| Crystal | Symmetry | System | Functional | Remark | ω_max(Γ) [cm-1] | experiment |
|---|---|---|---|---|---|---|
| Ir6SiGe | I-42m | +0.75% uniaxial strain along [001] | PBEsol | without LO-TO splitting | 408 | - |
| SnSi6C | Pm | -0.75% biaxial strain in the (100) plane | PET-OMat-S (machine-learned potential) | without LO-TO splitting | 714 | - |
| monoclinic AlInS3 | No. 12 | - | HSE06+D3(BJ) | without LO-TO splitting | 513 | - |
| orthorhombic Al7GaN8 | No. 65 | -1% biaxial strain in the (001) plane | r2SCAN | without LO-TO splitting | 820 | - |
| D022 InPd3 | - | +1% biaxial strain in the (110) plane | PBEsol | without LO-TO splitting | 202 | - |
| rhombohedral InGa4P2Bi3 | No. 160 | - | PBEsol | without LO-TO splitting | 327 | - |
| Ba2ZrGeO6 | Fm-3m | - | PBEsol | without LO-TO splitting | 749 | - |
| monoclinic Cu4Ca2SeO3 | No. 8 | - | r2SCAN | without LO-TO splitting | 438 | - |
| B11 AuTi | No. 129 | +2.25% shear strain between [110] and [001] | r2SCAN | without LO-TO splitting | 290 | - |
| orthorhombic Sn | No. 55 | - | r2SCAN | without LO-TO splitting | 199 | Sn (β-Sn, I41/amd): highest zone-centre phonon 126.6 cm⁻¹ (Γ5 mode, zero-pressure value of fit to pressure data, Raman spectroscopy) |
| orthorhombic AtBr3 | No. 36 | - | rev-vdW-DF2 | without LO-TO splitting | 169 | - |
| monoclinic PtV | No. 11 | on the lattice of VNi | CHGNet 0.3.0 (machine-learned potential) | without LO-TO splitting | 322 | - |
| δ′-NbN | No. 194 | +1.5% uniaxial strain along [1-100] | r2SCAN | without LO-TO splitting | 659 | - |
| TiSe2 | Pbcn | - | PBEsol | without LO-TO splitting | 323 | - |
| orthorhombic Sr2ZnSbBi | No. 59 | - | PBEsol | without LO-TO splitting | 199 | - |
| tetragonal GaCuSr | No. 129 | - | PBEsol | without LO-TO splitting | 190 | - |
| tetragonal TaLaO4 | No. 141 | - | PBEsol | without LO-TO splitting | 888 | TaLaO4 (P21/c): highest zone-centre phonon 832 cm⁻¹ (polycrystal, 97.5% dense, infrared reflectivity fit) |
| tetragonal GaAlSc2 | No. 123 | - | SG4 | without LO-TO splitting | 334 | - |
| tetragonal NiAuMg2 | No. 123 | - | LDA | without LO-TO splitting | 345 | - |
| tetragonal NiFeTiSi2 | No. 119 | - | r2SCAN | without LO-TO splitting | 556 | - |
| trigonal InLiCs2Cl6 | No. 164 | +0.75% uniaxial strain along [1-100] | PET-OMat-S (machine-learned potential) | without LO-TO splitting | 309 | unstrained InLiCs2Cl6 (R-3m): highest zone-centre phonon 321 cm⁻¹ (powder, Raman) |
| monoclinic SnHgAg2TeSe3 | No. 8 | - | PET-OMat-S (machine-learned potential) | without LO-TO splitting | 203 | - |
| hexagonal Fr6Se2IBr | No. 187 | +1% biaxial strain in the (0001) plane | PBEsol | without LO-TO splitting | 139 | - |
| LaPtSiN | P4/nmm | - | PBEsol | without LO-TO splitting | 814 | - |
| orthorhombic RuZr3 | No. 71 | - | PET-MAD-S 1.6 (machine-learned potential) | without LO-TO splitting | 219 | - |
| Hf3SnO8 | P-43m | - | r2SCAN | without LO-TO splitting | 740 | - |
| Cd3HgS2Te2 | P3m1 | - | LDA | without LO-TO splitting | 282 | - |
| trigonal MgGeN2 | No. 156 | - | PBEsol | without LO-TO splitting | 822 | - |
| PbZrO3 | Ima2 | - | PBEsol | without LO-TO splitting | 739 | - |
| hexagonal Ta2CSb | No. 194 | - | SevenNet-0 (machine-learned potential) | without LO-TO splitting | 480 | - |
| tetragonal HgCdBe2Se4 | No. 82 | - | PET-OMat-S+D3(BJ) (machine-learned potential) | without LO-TO splitting | 508 | - |
| cubic ZrBaS3 | No. 221 | - | PBEsol | without LO-TO splitting | 340 | - |